DFT results

Task: estimate the DFT (PBEsol) result for trigonal AlW [P3m1].
Answer: mean atomic volume 15.6 A^3/atom

Q: What does r2SCAN meta-GGA give for Hf3TiO8 [P-43m]?
A: The mean atomic volume is 10.7 A^3/atom.

Q: What does DFT-LDA give for MgCdPI [P3m1] (-1% biaxial strain in the (0001) plane)?
A: The mean atomic volume is 28.9 A^3/atom.

As measured, unstrained KNiP3O9 (R3) has a volume of 14.58 Å³/atom (diffraction).
Task: estimate the DFT (PBE) result for KNiP3O9 [R3] (+1.5% biaxial strain in the (11-20) plane).
Answer: mean atomic volume 15.6 A^3/atom

As measured, Cs2LiInCl6 (R-3m) has a volume of 28.02 Å³/atom (diffraction).
Q: What does DFT (PBE) give for rhombohedral Cs₂LiInCl₆ [R3̄m]?
A: The mean atomic volume is 30.0 A^3/atom.

Q: What does PET-OMAD-S (machine-learned potential) give for tetragonal Pt₆AgZn [P4/mmm]?
A: The mean atomic volume is 14.9 A^3/atom.

Q: What does PET-OMAD-S+D3(BJ) (machine-learned potential) give for YSc2Al2N5 [Cm]?
A: The mean atomic volume is 10.5 A^3/atom.

Task: estimate the PET-OMAD-S (machine-learned potential) result for Sb4SeTe5 [C2/m].
Answer: mean atomic volume 30.5 A^3/atom

Experiment gives SiO2 (P6422) a volume of 13.23 Å³/atom (diffraction).
Task: estimate the PET-MAD-S 1.6 (machine-learned potential) result for beta-quartz silicon(IV) oxide.
Answer: mean atomic volume 13.7 A^3/atom

As measured, unstrained GaAs (F-43m) has a volume of 22.59 Å³/atom (diffraction).
Q: What does Tersoff (force field) give for wurtzite gallium monoarsenide (biaxially strained by -2.4% in the (0001) plane)?
A: The mean atomic volume is 21.9 A^3/atom.

Task: estimate the PBE+D3(BJ) result for monoclinic Bi₂Sb₂S₃Te₃ [Cm] (uniaxial strain ε = -0.75% along [010]).
Answer: mean atomic volume 28.6 A^3/atom

Q: What does DFT (PBEsol) give for tetragonal GeZn₃O₄ [P4/mmm]?
A: The mean atomic volume is 10.6 A^3/atom.

Task: estimate the DFT (PBEsol) result for monoclinic NiSbSe₄ [P2/m] (biaxially strained by +0.75% in the (001) plane).
Answer: mean atomic volume 20.9 A^3/atom

Task: estimate the SevenNet-0 (machine-learned potential) result for tetragonal SnGeSi₆ [P4̄2m].
Answer: mean atomic volume 22.1 A^3/atom

Task: estimate the rev-vdW-DF2 result for hexagonal WMoTe₄ [P6̄m2].
Answer: mean atomic volume 25.4 A^3/atom

Q: What does PET-OMat-S (machine-learned potential) give for hexagonal Ca₅ZnO₆ [P6̄m2]?
A: The mean atomic volume is 16.0 A^3/atom.

Task: estimate the PW91 result for MgZnO2 [P3m1] (-0.5% biaxial strain in the (0001) plane).
Answer: mean atomic volume 12.2 A^3/atom

Task: estimate the MACE-MPA-0 (machine-learned potential) result for In2AlN3 [C2/c].
Answer: mean atomic volume 11.6 A^3/atom

Task: estimate the DFT (PBEsol) result for rhombohedral Zr₃CN [R3c] (biaxially strained by +3% in the (0001) plane).
Answer: mean atomic volume 15.2 A^3/atom

Experiment gives GaN (P63mc) a volume of 11.52 Å³/atom (diffraction).
Task: estimate the r2SCAN+rVV10 result for hexagonal gallium mononitride.
Answer: mean atomic volume 11.4 A^3/atom

Task: estimate the PET-MAD-S 1.6 (machine-learned potential) result for TaNbC2 [R-3m] (+3% biaxial strain in the (0001) plane).
Answer: mean atomic volume 11.6 A^3/atom

In the lab, unstrained V5B2Si (I4/mcm) shows a volume of 11.38 Å³/atom (diffraction).
Task: estimate the r2SCAN meta-GGA result for V5B2Si [I4/mcm] (+3% uniaxial strain along [110]).
Answer: mean atomic volume 11.3 A^3/atom

Task: estimate the r2SCAN+rVV10 result for rhombohedral zinc silicon nitride (ZnSiN₂) [R3m] (biaxially strained by -1.5% in the (101̄0) plane).
Answer: mean atomic volume 10.2 A^3/atom

Q: What does PBE+D3(BJ) give for cubic In₃GaP₄ [P4̄3m] (uniaxial strain ε = -1.2% along [110])?
A: The mean atomic volume is 24.2 A^3/atom.